DFT results

compound; symmetry; case; theory; remark; top zone-centre optical mode [1/cm]; experiment
Hg2CdSeTe2; P3m1; -; Stillinger-Weber (force field); without LO-TO splitting; 237; -
Cr2CoGe; P4/mmm, no. 123; -; r2SCAN; without LO-TO splitting; 314; -
Cu3Se2; Cmcm, no. 63; -; PET-OMat-S (machine-learned potential); without LO-TO splitting; 193; -
Zr2CoAs2; P63/mmc; -; PET-OMat-S (machine-learned potential); without LO-TO splitting; 302; -
Cu2HgSiS2Se2; Fmm2; -; r2SCAN; without LO-TO splitting; 467; -
Y4Ag3Zn; P4/mmm, no. 123; -; PET-MAD-S 1.6 (machine-learned potential); without LO-TO splitting; 157; -
Zr3Pt4P4; I-42m, no. 121; -; r²SCAN+D3(BJ); without LO-TO splitting; 333; -
Ga2TeSe; P63mc; -; PET-OMat-S+D3(BJ) (machine-learned potential); without LO-TO splitting; 286; -
Mo2Co; I4/mcm, no. 140; -; EAM (force field); without LO-TO splitting; 347; -
InSbSeTe2; C2, no. 5; -; SevenNet-l3i5 (machine-learned potential); without LO-TO splitting; 187; -
Zr6AuBi2; P-62m, no. 189; -; r2SCAN; without LO-TO splitting; 203; -
SrAu3Sn; P4/nmm, no. 129; -; SevenNet-0 (machine-learned potential); without LO-TO splitting; 188; -
ordered HfCuGe0.5Si0.5As; P-4m2, no. 115; -; PET-OMat-S (machine-learned potential); without LO-TO splitting; 281; -
BaYMn2O6; P4/mmm, no. 123; -; PBEsol; without LO-TO splitting; 658; -
Ca8CoNi3; Pm, no. 6; -; PET-OMat-S (machine-learned potential); without LO-TO splitting; 285; -
CsAuTeSe2; C2/c, no. 15; -; PBEsol; without LO-TO splitting; 228; -
TiNi5; C2/m; -; PET-OMat-S (machine-learned potential); without LO-TO splitting; 274; -
ordered Ta0.5Nb0.5Mo; Pmmm, no. 47; -3% biaxial strain in the (010) plane; MACE-MPA-0 (machine-learned potential); without LO-TO splitting; 250; -
EuGaPb; P63/mmc; -; SevenNet-0 (machine-learned potential); without LO-TO splitting; 146; -
BAl6As6Sb; R3m, no. 160; -; MACE-MPA-0 (machine-learned potential); without LO-TO splitting; 457; -
BaAlGeH; P3m1, no. 156; +1.5% uniaxial strain along [0001]; PBEsol; without LO-TO splitting; 1241; unstrained BaAlGeH (P3m1): highest zone-centre phonon = 1250 cm⁻¹ (powder, infrared and inelastic neutron scattering)
SrGeBr6; Fm-3m, no. 225; -; rev-vdW-DF2; without LO-TO splitting; 188; -
C6H3Cl2NO2; P2_1/m, no. 11; at 4 GPa; PET-OMat-S+D3(BJ) (machine-learned potential); without LO-TO splitting; 3202; -
Ba2IrPtIn4; Amm2, no. 38; -; PET-OMat-S (machine-learned potential); without LO-TO splitting; 140; -
CoCu3; Cmmm, no. 65; -; PET-OMat-S (machine-learned potential); without LO-TO splitting; 265; -
ZrIrCuIn; F-43m, no. 216; -; PET-OMat-S (machine-learned potential); without LO-TO splitting; 179; -
La2NiLiSn4; Amm2, no. 38; -; PET-OMat-S (machine-learned potential); without LO-TO splitting; 477; -
YAgAl; P6_3/mmc, no. 194; -; PET-OMat-S (machine-learned potential); without LO-TO splitting; 268; -
LaCu3Sb2; P-3m1; -; PET-OMat-S (machine-learned potential); without LO-TO splitting; 174; -
Ga3AlBN5; R3m; -; PET-OMat-S (machine-learned potential); without LO-TO splitting; 1078; -
LiTaIrAl; F-43m, no. 216; -; PET-OMat-S+D3(BJ) (machine-learned potential); without LO-TO splitting; 462; -
CoCu3Al; I4mm, no. 107; -; SevenNet-l3i5 (machine-learned potential); "doubtful: it relaxed to a cell whose proportions differ from the given one's by over 8%; without LO-TO splitting"; 289; -